DFT-PBEsol run on GaAl3N4 in P-43m, (001)-plane biaxial strain: +1.6%, cell clamped out of plane (remark: without LO-TO splitting) finished: highest Γ-point phonon frequency = 679 cm⁻¹
MACE-MPA-0 (machine-learned potential) run on NaAuO2 in P-3m1 (remark: without LO-TO splitting) finished: highest Γ-point phonon frequency = 345 cm⁻¹
DFT-PBEsol run on MgZn6O7 in C2/m (remark: without LO-TO splitting) finished: highest Γ-point phonon frequency = 514 cm⁻¹
MACE-MPA-0+D3(BJ) (machine-learned potential) run on L12 Pd3Sn in Pm-3m (remark: without LO-TO splitting) finished: highest Γ-point phonon frequency = 211 cm⁻¹
SCC-DFTB (tight binding) run on lonsdaleite Si, biaxially strained by +2.4% in the (0001) plane (remark: without LO-TO splitting) finished: highest Γ-point phonon frequency = 499 cm⁻¹ [experiment: unstrained Si (4-layer polytype, P63/mmc): highest zone-centre phonon = 516 cm⁻¹ (powder, Raman at room temperature)]
DFT-PBEsol run on cubic Ag2O in Pn-3m (remark: without LO-TO splitting) finished: highest Γ-point phonon frequency = 578 cm⁻¹ [experiment: highest zone-centre phonon = 540 cm⁻¹ (powder, 300 K, far-infrared absorption)]
DFT-PBE run on Sn3HfO8 in R-3 (remark: without LO-TO splitting) finished: highest Γ-point phonon frequency = 640 cm⁻¹
SevenNet-0 (machine-learned potential) run on IrRhCo2 in R-3m (remark: without LO-TO splitting) finished: highest Γ-point phonon frequency = 239 cm⁻¹
MACE-MPA-0 (machine-learned potential) run on Cu2InGaO4 in C2/m (remark: without LO-TO splitting) finished: highest Γ-point phonon frequency = 611 cm⁻¹
PET-MAD-S 1.6 (machine-learned potential) run on K2Al3Ga3 in R3m (remark: without LO-TO splitting) finished: highest Γ-point phonon frequency = 266 cm⁻¹
DFT-PBEsol run on antiperovskite Sc3AlC in Pm-3m (remark: without LO-TO splitting) finished: highest Γ-point phonon frequency = 461 cm⁻¹
DFT-PBEsol run on Be in P63/mmc, at a pressure of 8 GPa (remark: without LO-TO splitting) finished: highest Γ-point phonon frequency = 756 cm⁻¹
DFT (r2SCAN) run on In2AlAs3 in I-4m2, -3% strain applied along the [110] axis (remark: without LO-TO splitting) finished: highest Γ-point phonon frequency = 355 cm⁻¹
MACE-MPA-0 (machine-learned potential) run on B2 ScAl in Pm-3m, (001)-plane biaxial strain: -1.5%, cell clamped out of plane (remark: without LO-TO splitting) finished: highest Γ-point phonon frequency = 293 cm⁻¹
r2SCAN+rVV10+SOC run on MoTe2, free-standing 2D crystal (remark: without LO-TO splitting) finished: highest Γ-point phonon frequency = 294 cm⁻¹
DFT-PBE run on Ni2Ge3 in P-3m1 (remark: without LO-TO splitting) finished: highest Γ-point phonon frequency = 193 cm⁻¹
MACE-MPA-0 (machine-learned potential) run on TaSbS5 in I4mm (remark: without LO-TO splitting) finished: highest Γ-point phonon frequency = 443 cm⁻¹
DFT-PBEsol run on Cd2SSe in P3m1, keeping the Hg2SSe lattice (remark: without LO-TO splitting) finished: highest Γ-point phonon frequency = 251 cm⁻¹
MACE-MPA-0 (machine-learned potential) run on Sr2SbNbO6 in Pmm2 (remark: without LO-TO splitting) finished: highest Γ-point phonon frequency = 791 cm⁻¹
DFT-PBE run on MgZnO2 in R3m, biaxially strained by -0.8% in the (0001) plane (remark: without LO-TO splitting) finished: highest Γ-point phonon frequency = 534 cm⁻¹
DFT-PBEsol run on VSe2, free-standing 2D crystal, in-plane strain: +2%, biaxial (remark: without LO-TO splitting) finished: highest Γ-point phonon frequency = 338 cm⁻¹
DFT-PBEsol run on CdZnS2 in R3m (remark: without LO-TO splitting) finished: highest Γ-point phonon frequency = 324 cm⁻¹
DFT-PBE run on PbGe3 in Cmcm, keeping the SnGe3 lattice (remark: without LO-TO splitting) finished: highest Γ-point phonon frequency = 266 cm⁻¹
PET-MAD-S 1.6 (machine-learned potential) run on cubic InN, (001)-plane biaxial strain: -2.4%, cell clamped out of plane (remark: without LO-TO splitting) finished: highest Γ-point phonon frequency = 505 cm⁻¹ [experiment: InN (F-43m): highest zone-centre phonon = 457 cm⁻¹ (film, Raman scattering)]